With DFT-LDA, we obtain for a sheet of Sn2SSe (Amm2) (2 layers) (remark: doubtful) an electron affinity of 3.79 eV.
With DFT (PBEsol), we obtain for a (110) slab of hawleyite (CdS) (8.3 Å film) an electron affinity of 4.36 eV. When CdS (P63mc) is measured, the electron affinity is 4.8 eV (single crystal, photoemission).
With rev-vdW-DF2, we obtain for a (110)-cut slab of lead sulfide PbS (about 8 Å thick, with Ge for the outermost Pb) an electron affinity of 4.71 eV.
Calculations on a (11-20) slab of trigonal Ga₃P₂As (P3m1, trigonal) (3.9 Å film) with DFT (r2SCAN) yield an electron affinity of 3.67 eV.
Calculations on a 2D sheet of rhombohedral bismuth telluride Bi₂Te₃ (R-3m, rhombohedral) (3 layers) with DFT (r2SCAN) yield an electron affinity of 4.36 eV. Experiment gives Bi2Te3 (R-3m) an electron affinity of 5.2 eV.
Calculations on a 2D sheet of rhombohedral TiSSe (R3m, rhombohedral) (1 layer) with PBE+D3(BJ) yield an electron affinity of 5.69 eV.
With DFT (r2SCAN), we obtain for a (111) slab of Cs₂SnI₆ double perovskite (7.0 Å film) an electron affinity of 5.11 eV.
With HSE03, we obtain for a (11-20) slab of wurtzite BeSe (P6₃mc, hexagonal) (3.7 Å film) an electron affinity of 2.46 eV.